Computed values

Zn2P2S6 (C2/m) | GGA-PBE | formation energy -0.41 eV/atom
rock-salt CaSe (Fm-3m) | r²SCAN+rVV10 | formation energy -2.34 eV/atom [experiment: formation enthalpy -368.2 kJ/mol (single crystal, 298 K)]
cesium lutetium sulfide CsLu7S11 (Cmce) | GGA-PBEsol | formation energy -2.03 eV/atom
ZrCl3 (P63/mcm) | HSE06 | formation energy -1.96 eV/atom [experiment: ZrCl3 (phase not stated): formation enthalpy -179 kcal/mol (single crystal, 298.15 K)]
KNO3 phase II | HSE06+D3 | formation energy -1.06 eV/atom [experiment: formation enthalpy -1.0213 eV/atom (niter, 298 K)]
intermetallic GdPt (Pnma) | r²SCAN+D4 | formation energy -1.27 eV/atom [experiment: formation enthalpy -218.6 kJ/mol (powder, direct synthesis calorimetry)]
paraelectric SbSI | HSE06 | formation energy -0.33 eV/atom [experiment: SbSI (phase not stated): formation enthalpy -25.4 kcal/mol (vapour pressure measurement)]
zinc arsenide ZnAs2 (P2_1/c) | LDA | formation energy -0.11 eV/atom [experiment: formation enthalpy -10 kcal/mol, or -0.145 eV/atom (298 K)]